DFT results

HfV3N4 (P4/mmm, no. 123); r²SCAN; volume per atom: 9.6 Å3/atom
wurtzite boron phosphide (P63mc, no. 186), uniaxial strain ∥ [0001]: +3%; GFN1-xTB (tight binding); volume per atom: 12.3 Å3/atom; vs expt.: unstrained BP (F-43m): volume = 11.77 Å³/atom (diffraction)
Li2IrGa (F-43m, no. 216); optB88-vdW; volume per atom: 13.6 Å3/atom; vs expt.: Li2IrGa (Fm-3m): volume = 13.77 Å³/atom (diffraction)
silicon carbide (SiC) (P3m1, no. 156), pressurized to 7.5 GPa; GFN1-xTB (tight binding); volume per atom: 10.9 Å3/atom; vs expt.: SiC (24-layer polytype, R3m) at ambient pressure: volume = 10.37 Å³/atom (diffraction)
lanthanum aluminum germanide (LaAlGe) (P4/nmm, no. 129); PW91; volume per atom: 23.3 Å3/atom; vs expt.: LaAlGe (I41md): volume = 23.23 Å³/atom (diffraction)
TaMo3 (P4/mmm, no. 123); EAM (force field); volume per atom: 16.1 Å3/atom
Sr2ZnN2 (I4/mmm); PET-OMAD-S (machine-learned potential); volume per atom: 18.5 Å3/atom; vs expt.: volume = 19.24 Å³/atom (diffraction)
tungsten (W) (Im-3m, no. 229); PET-OMAD-S (machine-learned potential); volume per atom: 15.7 Å3/atom; vs expt.: volume = 15.85 Å³/atom (298 K, diffraction)
TiRuAgGa (I-4m2, no. 119); PET-MAD-S 1.6 (machine-learned potential); volume per atom: 15.1 Å3/atom
rock-salt lithium fluoride, pressurized to 4.5 GPa; PBE+D3; volume per atom: 7.7 Å3/atom; vs expt.: LiF (Fm-3m) at ambient pressure: volume = 8.17 Å³/atom (diffraction)
molybdenum monoarsenide (MoAs) (I41md, no. 109); DFT-LDA; volume per atom: 15.6 Å3/atom
c-boron nitride, biaxially strained by -1.5% in the (001) plane; PBE+D3; volume per atom: 5.8 Å3/atom; vs expt.: unstrained BN (F-43m): volume = 5.91 Å³/atom (diffraction)
GaAl2PSb2 (P3m1, no. 156); PET-OMAD-S (machine-learned potential); volume per atom: 25.8 Å3/atom
GaAl3N4 (I-42m, no. 121), biaxially strained by -4.5% in the (100) plane; SevenNet-0+D3(BJ) (machine-learned potential); volume per atom: 10.2 Å3/atom
ruthenium(IV) oxide (RuO2) (P42/mnm, no. 136), biaxially strained by +2% in the (001) plane; GFN1-xTB (tight binding); volume per atom: 10.8 Å3/atom; vs expt.: unstrained RuO2 (P42/mnm): volume = 10.45 Å³/atom (diffraction)
zinc-blende InP (F-43m), +0.75% biaxial strain in the (111) plane; GGA-PBEsol; volume per atom: 25.7 Å3/atom; vs expt.: unstrained InP (F-43m): volume = 25.27 Å³/atom (diffraction)
HfSiC2 (P-4m2, no. 115); PET-OMAD-S (machine-learned potential); volume per atom: 12.9 Å3/atom
MAX-phase Ti2GaC; r²SCAN; volume per atom: 13.6 Å3/atom
TaRu2Al (P4/mmm, no. 123); GGA-PBEsol; volume per atom: 14.3 Å3/atom
wurtzite beryllia (P63mc, no. 186); DFT-LDA; volume per atom: 6.8 Å3/atom; vs expt.: volume = 6.90 Å³/atom (diffraction)
α-LiBi; GGA-PBE; volume per atom: 24.0 Å3/atom
potassium lanthanum sulfide (KLaS2) (R-3m, no. 166); GGA-PBEsol; volume per atom: 28.2 Å3/atom; vs expt.: volume = 28.79 Å³/atom (300 K, diffraction)
Ti2TaC2N (P-3m1); PET-OMAD-S (machine-learned potential); volume per atom: 10.1 Å3/atom
cubic calcium fluoride; RPBE; volume per atom: 14.7 Å3/atom; vs expt.: volume = 13.58 Å³/atom (diffraction)
body-centered cubic niobium metal; r²SCAN; volume per atom: 18.0 Å3/atom; vs expt.: volume = 18.07 Å³/atom (diffraction)
Ti2CS (P63/mmc), +2% biaxial strain in the (0001) plane; PW91; volume per atom: 12.9 Å3/atom; vs expt.: unstrained Ti2CS (P63/mmc): volume = 12.49 Å³/atom (diffraction)
body-centered cubic rubidium; GGA-PBE; volume per atom: 90.7 Å3/atom; vs expt.: volume = 88.23 Å³/atom (77 K, diffraction)
rock-salt scandium monosulfide (Fm-3m, no. 225); DFT-LDA; volume per atom: 16.5 Å3/atom; vs expt.: volume = 17.23 Å³/atom (diffraction)
hexagonal nickel antimonide; r²SCAN; volume per atom: 17.1 Å3/atom; vs expt.: volume = 17.22 Å³/atom (diffraction)
CuAu-ordered GaAlN2 (P-4m2, no. 115), biaxially strained by +1% in the (001) plane; GGA-PBEsol; volume per atom: 11.0 Å3/atom
Al2PAs (P3m1, no. 156), biaxially strained by +3.6% in the (0001) plane; GFN1-xTB (tight binding); volume per atom: 22.6 Å3/atom
LuYO3 (P3m1, no. 156); GGA-PBE; volume per atom: 13.4 Å3/atom